First-principles data

Formula & Symmetry & Method & Calculated electronic band gap [eV] & observed \\
\hline
Mg3Se2S & Immm & HSE06 & 2.89 & - \\
TiTaSbO$_{6}$ & P$\bar{1}$, No. 2 & r2SCAN & 2.80 & - \\
PdSb$_{2}$S$_{4}$ & P2$_{1}$/c, No. 14 & HSE06 & 1.41 & - \\
monoclinic AlNbO$_{4}$ & - & HSE06 & 4.67 & - \\
NbVPd$_{2}$ & P4/mmm, No. 123 & r2SCAN & 0.00 & - \\
K$_{3}$Sc$_{2}$TiTe$_{6}$ & C2/m, No. 12 & r²SCAN+rVV10 & 0.59 & - \\
Tl$_{2}$SeBr$_{2}$Cl$_{4}$ & I4/mmm, No. 139 & HSE06 & 2.58 & - \\
ZrV2O7 & Pa-3 & HSE06 & 4.05 & optical gap 2.05 eV (ceramic, 298 K, UV-vis absorption) \\
CeCu3Cl8 & C2/m & HSE06 & 0.00 & - \\
NaH$_{3}$F$_{4}$ & R$\bar{3}$c, No. 167 & HSE06 & 9.61 & - \\
Tl4AtCl3 & Cmmm & HSE06 & 2.40 & - \\
BaSrAu2As2 & P-3m1 & HSE06 & 0.00 & - \\
Sr$_{2}$ZnGa$_{2}$ & C2/m, No. 12 & r2SCAN & 0.00 & - \\
Li$_{2}$Mg$_{3}$NpS$_{6}$ & C2/m, No. 12 & HSE06 & 2.90 & - \\
NH$_{4}$(C$_{2}$HO$_{4}$)(C$_{2}$H$_{2}$O$_{4}$)·2H$_{2}$O & P$\bar{1}$, No. 2 & r²SCAN+rVV10 & 3.66 & optical gap 4.01 eV \\
CdAl$_{4}$P$_{4}$Se & R3m, No. 160 & GW (G0W0@r²SCAN) & 2.66 & - \\
Cs$_{2}$CaCdCl$_{6}$ & Fm$\bar{3}$m, No. 225 & HSE06 & 5.62 & - \\
LaMgReO$_{6}$ & P312, No. 149 & HSE06 & 3.40 & - \\
double perovskite Ca$_{3}$ReO$_{6}$ & - & HSE06 & 1.28 & - \\
C18H17NO & P-1 & r²SCAN+rVV10 & 3.49 & - \\
Ca$_{2}$PdCu$_{2}$ & Immm, No. 71 & r2SCAN & 0.00 & - \\
K$_{3}$SeF & Pm$\bar{3}$m, No. 221 & HSE06 & 3.39 & - \\
AcI$_{2}$Br & Cmcm, No. 63 & HSE06 & 3.67 & - \\
CeSi & Pnma, No. 62 & HSE06 & 0.00 & band gap 0 eV (FeB type, a metal, no gap) \\
LaInSe$_{2}$ & Amm2, No. 38 & HSE06 & 0.32 & - \\
La$_{2}$CdRhO$_{6}$ & P2$_{1}$/c, No. 14 & r2SCAN & 0.13 & - \\
C$_{12}$H$_{22}$N$_{4}$O$_{10}$ & P$\bar{1}$, No. 2 & HSE06 & 5.96 & - \\
La4Ni2Pd & Cc & r2SCAN & 0.00 & - \\
CsCO$_{2}$N$_{6}$ & P2$_{1}$/c, No. 14 & r2SCAN & 3.46 & - \\
CeAgOTe & P4/nmm, No. 129 & HSE06 & 2.37 & - \\
SrAu$_{2}$Sn & P6$_{3}$/mmc, No. 194 & HSE06 & 0.00 & - \\
C$_{4}$H$_{6}$O$_{6}$ & P2$_{1}$, No. 4 & HSE06 & 6.11 & - \\